DFT results

With rMS-RPBEl, we obtain for rhombohedral Ni4Cu3 (space group R3) a magnetic moment of 0.26 μB/atom. Calculations on tetragonal La6MnZnN2 (space group I4/mmm) with PBEsol yield a magnetic moment of 0.34 μB/atom. With PBEsol, we obtain for trigonal SrRuTeO6 (space group P312) (uniaxial [0001] strain of -1.6%) a magnetic moment of 0.22 μB/atom. Calculations on trigonal VSi4C5 (space group P3m1) with PBEsol yield a magnetic moment of 0.05 μB/atom. Calculations on Heusler FeCo2Ge (uniaxial [110] strain of +2.4%) with r2SCAN yield a magnetic moment of 1.50 μB/atom. Experiment gives unstrained FeCo2Ge (Heusler, Fm-3m) a saturation moment per atom of 1.48 μB. Calculations on tetragonal Mn4Pt3Ni (space group P4/mmm) (cell parameters taken from Mn4Co3Ni) with HISS yield a magnetic moment of 2.40 μB/atom. With PBEsol, we obtain for CeScSi (space group I4/mmm) a magnetic moment of 0.34 μB/atom. Calculations on hexagonal CoPd5 (space group P-62m) with TM yield a magnetic moment of 0.64 μB/atom. Calculations on η-Mn3N2 (space group I4/mmm) (uniaxial [001] strain of -2.4%) with r2SCAN+rVV10 yield a magnetic moment of 0.00 μB/atom. Calculations on orthorhombic Y2TiIn2 (space group Immm) with HSEsol yield a magnetic moment of 0.44 μB/atom. Calculations on orthorhombic FePt3B2 (space group Fmm2) with AM05 yield a magnetic moment of 0.43 μB/atom. Calculations on rhombohedral KNdSe2 (space group R-3m) with TASK yield a magnetic moment of 0.75 μB/atom. Calculations on Ni4N (space group Pm-3m) (-2.4% biaxial strain in the (001) plane) with optB86b-vdW+SOC yield a magnetic moment of 0.23 μB/atom. With PBEsol+SOC, we obtain for V2MnRu2Ir (space group I4/mmm) (remark: not the ground state) a magnetic moment of 0.81 μB/atom. Calculations on tetragonal MnPt8 (space group I4/mmm) with r2SCAN+rVV10 yield a magnetic moment of 0.59 μB/atom. Calculations on In2CrN3 (space group C2/m) with PBE0 yield a magnetic moment of 0.00 μB/atom. Calculations on paramontroseite VO2 ([001]–[100] shear strain: +5.4%) with PBEsol yield a magnetic moment of 0.33 μB/atom. Calculations on tetragonal Ta3FeRh2 (space group P4/mmm) (cell parameters taken from Hf3FeRh2) with r2SCAN yield a magnetic moment of 0.19 μB/atom. With HSE06, we obtain for orthorhombic MgTi2Pt2 (space group Immm) a magnetic moment of 0.30 μB/atom. Calculations on rhombohedral ZnCrF6 (space group R-3) (uniaxial [0001] strain of +1.2%) with mBJ yield a magnetic moment of 0.25 μB/atom. Calculations on tetragonal MoFe3 (space group I4/mmm) with PBEsol+SOC (remark: doubtful) yield a magnetic moment of 0.22 μB/atom. With r2SCAN, we obtain for tetragonal GdSnN (space group P4/nmm) (external pressure of 0.5 GPa) a magnetic moment of 2.18 μB/atom. With r2SCAN+SOC, we obtain for tetragonal WFe2Ni (space group P4/mmm) (external pressure of 7.5 GPa) a magnetic moment of 0.50 μB/atom. With HSEsol, we obtain for cubic Ti2PdAg (space group Fm-3m) a magnetic moment of 0.75 μB/atom. With LDA, we obtain for tetragonal TiCo2Sn (space group I4/mmm) a magnetic moment of 0.37 μB/atom. Experiment gives TiCo2Sn (L2_1 full Heusler, Fm-3m) a saturation moment per atom of 0.4875 μB. Calculations on rhombohedral MnPtF6 (space group R-3) (uniaxial [11-20] strain of +3%) with HSE06 yield a magnetic moment of 0.00 μB/atom. With SOGGA, we obtain for monoclinic Ca2MnN2 (space group C2/m) (remark: not the ground state) a magnetic moment of 0.20 μB/atom. With HSE06, we obtain for orthorhombic BaCu3O4 (space group Cmmm) (biaxial ε_∥ = +3%, (010) plane) (remark: doubtful) a magnetic moment of 0.12 μB/atom. With revTPSS, we obtain for CoC2N2S2 (space group C2/m) (at 2 GPa) a magnetic moment of 0.30 μB/atom. With HSE03, we obtain for rhombohedral FeAlH6 (space group R-3) a magnetic moment of 0.12 μB/atom. Calculations on MnSiO3 (space group R-3) with vdW-DF2 yield a magnetic moment of 0.00 μB/atom. Calculations on rhombohedral CsRb2CeCl6 (space group R3) with PBEsol yield a magnetic moment of 0.10 μB/atom.